First-principles data

A neutral Al self-interstitial (Al_i) in AlIn5As6 (P-1, triclinic) (supercell of 36 atoms) was studied in r2SCAN, where its density of states within about 0.4 eV of the Fermi energy equals 0.373 states/eV per atom. The (100) surface of LaIr2Ga2 (P4/nmm) (8.5 Å film) was studied in MS-PBEl, where its density of states within about 0.2 eV of the Fermi energy equals 0.513 states/eV per atom. a (100)-oriented AlAuCa surface (P4/nmm, tetragonal) (film thickness 15.0 Å) was studied in r²SCAN+SOC, where its surface energy σ equals 1.02 J m⁻². A neutral missing Sc atom (VSc) (15-fold site) in Ru12Sc2P7 (P-6, hexagonal) (supercell of 42 atoms) was studied in SG4, where its density of states within about 0.4 eV of the Fermi energy equals 0.617 states/eV per atom. Within PBEsol, a neutral Ag vacancy (site 1 of 2) in Ag4Al3 (R3) (28-atom cell) is found to have a density of states within about 0.4 eV of the Fermi energy of 0.313 states/eV per atom. AsS2 (P21) was studied in rVV10, where its lattice constant a equals 7.211 angstrom, its b lattice parameter equals 10.07 angstrom, its c equals 7.954 angstrom and its angle β between the conventional lattice vectors a and c equals 106.1 deg. Measurements on it find a = 7.916, b = 9.937, c = 7.118 Å (on the paper's own axes). P substituting for Se (3-fold site) in a sheet of PtTa2S2Se4 (25% P) was studied in r2SCAN (remark: doubtful), where its electron work function equals 5.69 eV. Within HSE03, Ir4Ta2ScYSb3P (Pm, monoclinic) is found to have a computed band gap E_g of 1.25 eV. a (100)-oriented Sn3IrLa surface (I4mm, tetragonal) (film thickness 11.9 Å) was studied in r2SCAN, where its average nearest-neighbor distance equals 2.746 angstrom, its extent of the slab's atomic coordinates along the surface normal equals 10.02 angstrom and its shortest interatomic distance d_min equals 2.520 angstrom. A neutral Mo-on-Nb antisite defect (MoNb) in Mo5Nb3 (Im-3m, cubic) (32-atom host supercell, Nb-rich regime) was studied in r²SCAN+SOC, where its energy of formation equals 0.40 eV. a (110)-oriented SnCsSb surface (C2/m, monoclinic) (film thickness 8.4 Å) was studied in HISS, where its computed min. direct gap equals 0.863 eV. GeI2 (P63mc, hexagonal) was studied in HSE06, where its computed largest energy gap near the Fermi level equals 2.590 eV and its computed energy gap between occupied and unoccupied states equals 2.590 eV. In the lab, GeI2 (P-3m1) shows a band gap of 2.59 eV (optical measurement). Within PBEsol+DMFT, a Ta substitutional on Mo (TaMo) in AgMoCl6 (R-3, rhombohedral) (1 out of 4) is found to have a maximum dynamically screened moment of a d shell in the paramagnetic state of 0.970 Bohr magnetons and a largest instantaneous d-shell magnetic moment of 1.881 Bohr magnetons. A Mg substitutional on In (MgIn) in GaInCaF6 (P312, trigonal) (with 16.7% magnesium) was studied in mBEEF, where its computed largest energy gap near the Fermi level equals 3.646 eV and its computed energy gap between occupied and unoccupied states equals 0.000 eV. A P substitutional on N (PN) in GaTi7N2 (Fm-3m, cubic) (1 out of 8) was studied in r²SCAN+D3(BJ)-ATM, where its substitution energy equals 3.83 eV. Within r²SCAN+rVV10, a neutral missing Co atom (VCo) in Al4AgNi2Co (P4/mmm, tetragonal) (supercell of 32 atoms) (remark: doubtful) is found to have a M_tot per cell of 3.519 Bohr magnetons. MoWS2Se2 (Pmc21, orthorhombic) was studied in r²SCAN+D3(BJ), where its lattice constant a equals 3.234 angstrom, its b lattice parameter equals 5.593 angstrom, its c equals 12.84 angstrom, its calculated density equals 7.176 g/cm^3, its average nearest-neighbor distance equals 2.441 angstrom and its mean spacing of neighbouring layers equals 6.419 angstrom. Within r2SCAN, MgYSc2Zn4 (R-3m) is found to have a V/N of 19.3 Å3/atom. Within SevenNet-0+D3(BJ) (machine-learned potential), a (11-20)-oriented AlInAsSb surface (R3m, rhombohedral) (film thickness 10.8 Å) is found to have a surface energy σ of 0.57 J m⁻². PtCoGe4 (R-3m, rhombohedral) was studied in PBEsol, where its C33 equals 186.9 GPa, its C44 equals 34.06 GPa, its Poisson's ratio (Voigt–Reuss–Hill average) equals 0.383, its polycrystalline longitudinal elastic wave velocity v_l equals 4.445 km s⁻¹, its transverse acoustic velocity v_T in polycrystalline form equals 1.934 km s⁻¹ and its Θ_D (elastic) equals 257.0 K. Within PBEsol, a (010)-oriented NbScP surface (Pnma, orthorhombic) (film thickness 7.1 Å) is found to have an electron work function of 3.65 eV. CuNiS4 (C2/c, monoclinic) was studied in rVV10, where its V/N equals 18.3 Å3/atom. Within MACE-MPA-0 (machine-learned potential), Pt7ZnV (Imm2, orthorhombic) is found to have a Voigt–Reuss–Hill shear modulus of 73.42 GPa, a modulus of elasticity (Hill average) of 199.5 GPa, a highest Γ-point phonon frequency of the simulation cell of 199.7 cm-1, an energy of mixing ΔE_mix (reference states: VZn8 and VPt8, both in space group I4/mmm) of -105.2 meV/atom, a Poisson's ratio (Voigt–Reuss–Hill average) of 0.358 and a polycrystalline longitudinal elastic wave velocity v_l of 4.288 km s⁻¹. A neutral missing Al atom (VAl) (site 1 of 3) in Al3Ga2P4As (Imm2, orthorhombic) (supercell of 30 atoms) was studied in r2SCAN, where its average nearest-neighbor outward relaxation at the defect site equals -0.099 angstrom and its maximum displacement of a host atom from its unrelaxed position equals 0.199 angstrom.